Computed values

rhombohedral CsHg in R-3m, no. 166; r2SCAN+rVV10; enthalpy of formation -0.23 eV atom⁻¹
Ba in a 10 nm thick Ga24In12N36 layer; VASP (PBE+U); defect level above the VBM 0.9872 eV; barrier to non-radiative electron capture 0.228 eV; log10 of the trap-assisted (SRH) recombination lifetime -7.19 s; η_IQE at 1000 A cm⁻² 49.7 %
tetragonal Ba2Pt2ZnI2 in I4/mmm, no. 139; r2SCAN+rVV10; crystallographic density Dx 7.55 g/cm^3; atomisation energy per atom 4.21 eV atom⁻¹; DOS(EF) 0.205 per eV per atom
KBr in P63/mmc; DFT (r2SCAN); total magnetic moment per atom 0.00 Bohr magnetons per atom
orthorhombic AcPt2Pb in Pmma, no. 51; r2SCAN+rVV10; crystallographic density Dx 14.16 g/cm^3; energy relative to competing phases -13 meV atom⁻¹; atomisation energy per atom 5.67 eV atom⁻¹; DOS(EF) 0.36 per eV per atom
tetragonal CsAcRh4As4 in P4/mmm, no. 123; r2SCAN+rVV10; mean atomic volume 21.8 Å3/atom
Sc2Ni2B8H in Amm2, no spin; DFT (r2SCAN); enthalpy of formation -0.45 eV atom⁻¹
tetragonal CsPt2Ge2 in I4/mmm, no. 139, (001) slab; DFT (r2SCAN); surface energy per unit area 0.31 J m-2
33% ZnTe-alloyed ZnSe:As (N_As = 10^17 cm⁻³, T_growth = 800 °C, anion share = 0.5); HSE (33% exact exchange) defect energies in mass action (remark: in holes, at the solubility limit); base-10 logarithm of the doping limit per cm³ 14.50
AlSb/Ga2AsSb heterostructure with a cation-first interface and +0% strain in Ga2AsSb; DFT-PBEsol; magnitude of the lattice strain in the barrier layer 4.42 %
GaSb with 40% AlSb, doped with 10^18.9 cm⁻³ Zn, grown at 440 °C with anion share 0.5 and 10^−3 bar of hydrogen, annealed at 350 °C; VASP (PBEsol); log10 of the free hole concentration p in cm⁻³ 18.90; log₁₀ of the charge carried by compensating defects in e per cm³ 12.09; log10 dopant solubility [cm^-3] 20.36; dopant supersaturation -0.438 eV
Ir3Ru-covered ruthenium (0001) strained by −1.2% and held at 160 °C under 10000 Pa; RPBE (remark: counted from water less hydrogen); energy of O(ads) 0.80 eV
hexagonal boron nitride; r2SCAN+rVV10; mean atomic volume 8.8 Å3/atom; vs lab value: volume 9.04 Å³/atom (diffraction)
rhombohedral Ba3AlSnF5 in R-3m, no. 166; DFT (r2SCAN); calculated direct band gap 0.97 eV
RbH in Pm-3m; hybrid DFT (HSE06); calculated direct band gap 4.34 eV; vs lab value: RbH (Fm-3m): band gap 4.91 eV (powder, optical transmission)
tetragonal PuNiSi3 in I4mm, no. 107; DFT (r2SCAN); mean atomic volume 15.7 Å3/atom